Computed values

According to WC, trigonal dimanganese nitride in P-31m (spins up-up-down) (remark: doubtful) has a volume of 10 A^3/atom.
As measured, InTe (Fm-3m) has a volume of 29.22 Å³/atom (diffraction). According to r²SCAN, InTe in Pm-3m has a volume of 29 A^3/atom.
At the GFN1-xTB (tight binding) level, tetragonal WPd₈ in I4/mmm shows a volume of 16 A^3/atom.
At the SevenNet-0 (machine-learned potential) level, trigonal Ta₃Mn₇FeAl in P3m1 shows a volume of 13 A^3/atom.
At the r2SCAN+rVV10 level, cubic Ta₃Ni in Pm-3n shows a volume of 16 A^3/atom.
At the rVV10 level, orthorhombic carbon ditelluride in Pbcn shows a volume of 34 A^3/atom.
At the PBEsol level, cubic AuCdSb in P2₁3 shows a volume of 24 A^3/atom.
At the PBEsol level, orthorhombic NbPtGe in Pnma shows a volume of 16 A^3/atom.
According to EAM (force field), trigonal NiCu₅ in P-3m1 has a volume of 12 A^3/atom.
According to LDA, cubic SrMgAl₄ in F-43m has a volume of 20 A^3/atom.
According to PBEsol, Mg3WN4 in C2/m (-0.5% biaxial strain in the (001) plane) has a volume of 12 A^3/atom.
At the EAM (force field) level, tetragonal W₄Ag in I4/m shows a volume of 17 A^3/atom.
As measured, C2H3N (P21/c) at ambient pressure has a volume of 11.06 Å³/atom (201 K, diffraction). According to PET-OMAD-S+D3(BJ) (machine-learned potential), monoclinic acetonitrile in P2₁/c (at 6 GPa) has a volume of 7 A^3/atom.
At the r2SCAN+rVV10 level, monoclinic In₄PbGe₃Te₄ in Pm (+0.75% biaxial strain in the (001) plane) shows a volume of 33 A^3/atom.
As measured, BaNiO2 (Cmcm) has a volume of 15.58 Å³/atom (diffraction). According to r²SCAN, orthorhombic BaNiO₂ in Cmcm has a volume of 16 A^3/atom.
According to r²SCAN, Hf3ZrO8 in Amm2 (+3% biaxial strain in the (001) plane) has a volume of 12 A^3/atom.
As measured, Ta (P-421m) has a volume of 18.44 Å³/atom (295 K, diffraction). According to OFR2, hexagonal close-packed tantalum has a volume of 18 A^3/atom.
According to MACE-MPA-0+D3(BJ) (machine-learned potential), triclinic ordered P₂Se₂.₇₅S₀.₂₅ in P1 has a volume of 25 A^3/atom.
According to PBEsol, Ga4B3N6P in R3m has a volume of 10 A^3/atom.
At the rVV10 level, monoclinic TaPt₂Se₃Te₃ in Cm (at 4 GPa) shows a volume of 24 A^3/atom.
At the PBEsol level, tetragonal TaSiP in P4/nmm shows a volume of 15 A^3/atom.
At the PBEsol level, orthorhombic InGa₃PBi₃ in Pmm2 shows a volume of 30 A^3/atom.
According to HSE06, tetragonal Y₄Au₃Zn in P4/mmm has a volume of 23 A^3/atom.
At the LDA level, SnMoSe3Te in Pm shows a volume of 24 A^3/atom.
According to HSE06, tetragonal USbS in P4/nmm has a volume of 25 A^3/atom.
At the r2SCAN-L level, rhombohedral ordered In₀.₂₅Ga₀.₇₅N in R3m shows a volume of 13 A^3/atom.
In the lab, P (Cmce) at ambient pressure shows a volume of 19.03 Å³/atom (293 K, diffraction). At the HSE06+D3(BJ) level, P in Pm-3m (at 2.5 GPa) shows a volume of 13 A^3/atom.
At the LDA level, tetragonal Rb₂TlCl₅ in I4mm shows a volume of 30 A^3/atom.
At the HSE06 level, rhombohedral Ba₄BiO₆ in R-3c (-1.2% biaxial strain in the (10-10) plane) shows a volume of 19 A^3/atom.
According to MACE-MPA-0 (machine-learned potential), tetragonal TiMo₅Ir₂ in P-4m2 (+4.5% uniaxial strain along [100]) has a volume of 16 A^3/atom.
According to r²SCAN, orthorhombic WPd₇Pt in Imm2 has a volume of 15 A^3/atom.
According to LAK, orthorhombic In₂Al₃As₄Sb in Imm2 has a volume of 27 A^3/atom.